Computed values

MgCu2 in R-3m, Fe substituting for Cu (site 2 of 2), under -1.5% of biaxial strain in the (111) plane, 25% Fe by PBEsol => lattice parameter a 4.835 angstrom, c lattice constant 12.16 angstrom, average bond length at the dopant site (6 nearest neighbors) 2.461 angstrom, ΔV/V (per-atom volumes) 0.025 %
NbHf2VO8 in No. 21 by MACE-MPA-0 (machine-learned potential) => bulk modulus B_0 147 GPa
ordered Ta0.75Nb0.25C in No. 221, substitutional hafnium on the niobium site, 1 out of 4 by PET-MAD-S 1.6 (machine-learned potential) => substitution energy E_sub -0.91 eV
NbMo3As4 in No. 6, neutral molybdenum-site vacancy (site 3 of 3), (001) biaxial strain ε = -1% (indexed on the ordered crystal's axes), 32 atoms per cell by PW91 => D(E) averaged from about 0.4 eV below to about 0.4 eV above E_F 0.543 states/eV per atom
PtGeSe in No. 29 by PET-MAD-S 1.6 (machine-learned potential) => volume per atom 18.6 Å3/atom [lab value: volume 18.24 Å³/atom (diffraction)]
ordered AlP0.5As0.5 in No. 160, (11-20) facet, 3.9-Å-thick slab by PBEsol => γ_surf 0.72 J m⁻²
LiC6 in No. 191, (10-10) facet, 11.2-Å-thick slab by WC => D(E) averaged from about 0.2 eV below to about 0.2 eV above E_F 0.281 states/eV per atom
TaZrS4 in No. 10, neutral tantalum-site vacancy, supercell size: 24 atoms by r2SCAN+D3(BJ) => average outward displacement of the defect's nearest neighbors 0.095 angstrom, largest displacement of a host atom 0.154 angstrom
ordered Mg0.5Zn0.5Se in No. 156, neutral zinc-site vacancy, supercell size: 36 atoms by PBE => average outward displacement of the defect's nearest neighbors 0.059 angstrom, largest displacement of a host atom 0.186 angstrom
Ta2MoWSe8 in Imm2, Sb substituting for Se (site 2 of 4), 12.5% Sb by PBEsol => D(E) averaged from about 0.4 eV below to about 0.4 eV above E_F 0.344 states/eV per atom
MoTiSe2Te2 in No. 156, substitutional bromine on the selenium site (next to 3 Ti), 1 out of 8 by r2SCAN+D3(BJ) => lattice parameter a 3.502 angstrom, c lattice constant 13.47 angstrom, average bond length at the dopant site (3 nearest neighbors) 2.651 angstrom, ΔV/V (per-atom volumes) 0.328 %
SrCu2Sb2 in P4/nmm, Bi substituting for Sb (5-fold site), 12.5% Bi by PBEsol => lattice parameter a 4.534 angstrom, c lattice constant 10.73 angstrom, average bond length at the dopant site (5 nearest neighbors) 2.754 angstrom, ΔV/V (per-atom volumes) 1.283 %
LaSi2TaO8 in I-4m2, (100) surface, 10.3 Å film by HSE06 => theoretical direct band gap 4.651 eV
ordered Hf0.5Ti0.5N in No. 12, (0 1 0) facet, 7.7-Å-thick slab by PBE => workfunction 3.33 eV
BiSbSe2Te in No. 160, two-dimensional (2D) nanosheet, 2-layer slab by PBE+D3(BJ) (remark: doubtful) => ionisation energy 4.66 eV
PtNi3Al4 in No. 65, (1 0 0) facet, 8.7-Å-thick slab by PBEsol => D(E) averaged from about 0.2 eV below to about 0.2 eV above E_F 0.501 states/eV per atom